At the RPBE level, HfTi2N3 (space group C2/m) (ordered C2/m structure) shows an electronic DOS in a window of about ±0.4 eV centered on the Fermi energy of 0.430 states/eV per atom and an energy relative to the Immm ordering of 1.140 meV/atom. According to r2SCAN+rVV10, ReVS4 (space group P-3m1) has a magnetization M of 0.21 μB per atom. At the PET-OMAD-S (machine-learned potential) level, AuCd-type MoIr shows a ΔH_f of -0.33 eV/atom. Experiment gives KMgF3 (Pm-3m) a volume of 12.70 Å³/atom (diffraction). At the DFT (PBE) level, cubic perovskite potassium magnesium fluoride shows a volume per atom of 13.2 A^3/atom. According to LAK, TaNbO4 (space group P-42_1m) (remark: doubtful: it includes the strain energy of another functional's geometry) has a ΔH_f of -2.89 eV/atom. At the vdW-DF-cx level, HfTaGe2Si2 (space group C2) (on the lattice of TiTaGe2Si2) shows a calculated E_g of 0.00 eV. According to DFT (PBE), Sc3InAl2N6 (space group P4mm) (+0.8% biaxial strain in the (001) plane) has a strain component in the direction normal to (001) of -0.621 %. At the DFT-LDA level, CrFeCoCu (space group F-43m) (remark: doubtful: the cells may be in different spin or electronic states, so their differences needn't come from the stated change) shows a magnetization M of 0.80 μB per atom. At the BLYP level, ScAl3C3 (space group P6_3/mmc) (+2.25% (0001) biaxial strain) shows a strain energy per atom of 14.98 meV/atom and a ⟨σ_∥⟩ (tension positive) of 8.350 GPa. When Zn0.6Mg0.4O (alloy, wurtzite, P63mc) is measured, the optical gap is 4.35 eV (film, 298 K, approximate, excitonic absorption edge, barrier layers, optical transmittance). At the LAK level, Mg2Zn3O5 (space group R3m) shows a calculated E_g of 2.07 eV. According to PBE+D3(BJ), In2GaSe3 (space group C2/m) (-3% (001) biaxial strain) has a largest In–ligand distance in the first coordination shell of 2.724 Å and a strain component in the direction normal to (001) of 7.450 %. According to PBE+D3(BJ), W3VS8 (space group P-6m2) has a lattice parameter a of 3.152 Å, a c-axis length of 23.96 Å, a density of 6.920 g/cc and a ⟨d_NN⟩ of 2.392 Å. At the DFT (PBEsol) level, Ge3Si5 (space group P3m1) ([1-100]–[0001] shear strain: +3.38%) shows a calculated E_g of 0.22 eV. When unstrained SiC (R3m) is measured, the volume is 10.33 Å³/atom (diffraction). At the GFN1-xTB (tight binding) level, 4H-silicon carbide (-0.5% (10-10) biaxial strain) shows a volume per atom of 11.2 A^3/atom. According to DFT (PBEsol), ScGa2N3 (space group Imm2) has a Voigt–Reuss–Hill shear modulus of 62.82 GPa, an aggregate Young's modulus Y (VRH) of 167.7 GPa, a Poisson's ratio (Voigt–Reuss–Hill average) of 0.335, a longitudinal wave velocity of the polycrystalline aggregate of 7.049 km/s and a transverse acoustic velocity v_T in polycrystalline form of 3.510 km/s. According to DFT (PBE), RuNiSi2 (space group P2_1) has a mean Si-site bond distance (CN = 13) of 2.656 Å. According to PET-OMat-S (machine-learned potential), Sn4Cd2Se3Te3 (space group P2/m) (under an applied pressure of 4 GPa) has a volume per atom of 27.0 A^3/atom. At the HSEsol level, Na2O (space group Pn-3m) (on the lattice of Ag2O) shows a calculated minimum direct energy gap of 2.023 eV. At the DFT-LDA level, VSnSe4 (space group P-3m1) (remark: doubtful: it includes the strain energy of another functional's geometry) shows a ΔH_f of -0.45 eV/atom. At the DFT-LDA level, hexagonal cadmium sulphide (+1.6% (0001) biaxial strain) shows a strain energy per atom of 3.602 meV/atom and a ⟨σ_∥⟩ (tension positive) of 1.625 GPa. At the DFT (PBEsol) level, InGa3Al2N6 (space group P3m1) ((11-20)-plane biaxial strain: +2%, cell clamped out of plane) shows a hole effective mass m_h* harmonically averaged over directions of 0.631 mₑ, a strain energy per atom of 11.96 meV/atom and a ⟨σ_∥⟩ (tension positive) of 8.052 GPa. At the DFT (PBEsol) level, ScAlN2 (space group C2/m) shows a calculated minimum direct energy gap of 1.612 eV. At the rigid-ion Morse (force field) level, Sn3GeO8 (space group R-3) shows a Voigt–Reuss–Hill shear modulus of 127.8 GPa, an aggregate Young's modulus Y (VRH) of 326.3 GPa, a c11 of 446.1 GPa, a c12 of 167.5 GPa, a c13 of 131.0 GPa and a c33 of 444.1 GPa. According to DFT (PBEsol), HfSnZr2O6Se2 (space group Fmm2) has a volume per atom of 15.3 A^3/atom. According to SevenNet-0+D3(BJ) (machine-learned potential), GeSi3O8 (space group P312) (P312 chemical order, 38% hetero-pairs) has a volume per atom of 16.1 A^3/atom. Experiment gives unstrained AlAs (zincblende, F-43m) a smallest direct gap of 3.1 eV (low temperature). According to HSE06@PBE, zinc-blende AlAs (space group F-43m) (-1% biaxial strain in the (111) plane) has a calculated minimum direct energy gap of 2.630 eV. According to PET-OMat-S (machine-learned potential), NaPb5 (space group P-421m) has a volume per atom of 34.7 A^3/atom. Measurements on unstrained NaS (β, Li2O2 type, P63/mmc) find a density of 2.05 g/cm³. Measurements on unstrained NaS (P63/mmc) find a = 4.494, c = 10.228 Å (X-ray rotation and powder photographs). At the DFT (PBE) level, beta-sodium disulfide (space group P6_3/mmc) (under uniaxial strain of +1% in the [0001] direction) shows a lattice parameter a of 4.502 Å, a c-axis length of 10.38 Å, a density of 2.007 g/cc, a ⟨d_NN⟩ of 2.541 Å, a d_min(S–first shell) of 2.171 Å and a largest S–ligand distance in the first coordination shell of 2.171 Å. At the rev-vdW-DF2 level, Mo4Te7S (space group Cm) (-3% (001) biaxial strain) shows a volume per atom of 23.3 A^3/atom. According to DFT (PBE), Ge3SSeTe (space group P3m1) (-2.25% (11-20) biaxial strain) has a volume per atom of 23.3 A^3/atom. At the PBE+D3(BJ) level, NbPCl (space group P-6m2) shows a volume per atom of 17.9 A^3/atom. According to r2SCAN+D3(BJ), zirconium tetrachloride (space group P2/c) (under an applied pressure of 1.5 GPa) has an electron effective mass of 2.29 mₑ.